Calculated properties

Task: estimate the PET-OMat-S (machine-learned potential) result for RuNiSi2 [P2_1, no. 4].
Answer: ΔE_f -0.6 eV atom⁻¹

Task: estimate the r2SCAN+rVV10 result for a 2D sheet of 2H-WS2 [P6_3/mmc, no. 194] (1 layer).
Answer: ΔE_f -0.9 eV atom⁻¹

Q: What does PET-OMat-S (machine-learned potential) give for ZrTiSi4 [Amm2]?
A: The ΔE_f is -0.6 eV atom⁻¹.

Task: estimate the GGA-PBE result for FeCu [P4/mmm, no. 123].
Answer: ΔE_f 0.1 eV atom⁻¹
Measurements on FeCu (alloy, Fm-3m) find a formation enthalpy of 25.99 kJ/mol (DSC heat of decomposition into Fe and Cu).

Task: estimate the DFT-LDA result for Hf3TiSi2Ge2 [Fmmm] (remark: doubtful: it includes the strain energy of another functional's geometry).
Answer: ΔE_f -0.5 eV atom⁻¹

Q: What does r2SCAN+rVV10 give for Ti2MoWGe4Si4 [C2, no. 5] (remark: doubtful: it includes the strain energy of another functional's geometry)?
A: The ΔE_f is -0.3 eV atom⁻¹.

Q: What does PW91 give for corundum-type In2O3 [R-3c, no. 167] (remark: doubtful: it includes the strain energy of another functional's geometry)?
A: The ΔE_f is -1.6 eV atom⁻¹.
Experiment gives In2O3 (R-3c) a formation enthalpy of -925.92 kJ/mol (α, 298 K).

Q: What does DFT-LDA give for Si2WGeO8 [I-42m, no. 121] (remark: doubtful: it includes the strain energy of another functional's geometry)?
A: The ΔE_f is -2.1 eV atom⁻¹.

Task: estimate the MACE-MPA-0 (machine-learned potential) result for matteuccite (NaH3SO5).
Answer: ΔE_f -1.5 eV atom⁻¹
In experiments on it, the formation enthalpy is -1421 kJ/mol (298.15 K, critically evaluated thermochemical data).

Task: estimate the PET-OMat-S (machine-learned potential) result for TiIrSi2 [Pmn21].
Answer: ΔE_f -0.6 eV atom⁻¹

Task: estimate the GGA-PBEsol result for Hf3ZrTi2N6 [C2/m, no. 12].
Answer: ΔE_f -1.9 eV atom⁻¹

Q: What does PET-OMAD-S (machine-learned potential) give for Mg2Zn3CdSSe5 [P3m1, no. 156]?
A: The ΔE_f is -0.8 eV atom⁻¹.

Task: estimate the GGA-PBEsol result for TiVSi4 [F222, no. 22].
Answer: ΔE_f -0.6 eV atom⁻¹

Q: What does PW91 give for ZrRuV [P-62m, no. 189] (remark: doubtful: it includes the strain energy of another functional's geometry)?
A: The ΔE_f is -0.2 eV atom⁻¹.

Task: estimate the GGA-PBEsol result for MgLa2TiO6 [P21/c].
Answer: ΔE_f -3.4 eV atom⁻¹

Task: estimate the AM05 result for NbTiN2 [P-3m1, no. 164] (remark: doubtful: it includes the strain energy of another functional's geometry).
Answer: ΔE_f -1.5 eV atom⁻¹

Task: estimate the PET-OMAD-S (machine-learned potential) result for TiNb2N3 [Cmcm].
Answer: ΔE_f -1.5 eV atom⁻¹

Q: What does MACE-MPA-0 (machine-learned potential) give for Ge5Si7 [R3, no. 146]?
A: The ΔE_f is 0.0 eV atom⁻¹.

Task: estimate the PET-OMat-S+D3(BJ) (machine-learned potential) result for Hg3AsSe3SI [P6_3mc, no. 186].
Answer: ΔE_f -0.2 eV atom⁻¹

Q: What does GGA-PBE give for Nb2AsP [Imm2, no. 44] (remark: doubtful: it includes the strain energy of another functional's geometry)?
A: The ΔE_f is -0.8 eV atom⁻¹.

Q: What does GGA-PBEsol give for Ca3Ag2AuPSb2 [Pm, no. 6]?
A: The ΔE_f is -0.8 eV atom⁻¹.

Q: What does GGA-PBE give for SnGeSeTe [R3m] (remark: doubtful: it includes the strain energy of another functional's geometry)?
A: The ΔE_f is -0.2 eV atom⁻¹.

Q: What does GGA-PBEsol give for InGaNAs [R3m]?
A: The ΔE_f is 0.2 eV atom⁻¹.

Q: What does MACE-MPA-0+D3(BJ) (machine-learned potential) give for HfGeO4 [Cmmm, no. 65]?
A: The ΔE_f is -2.8 eV atom⁻¹.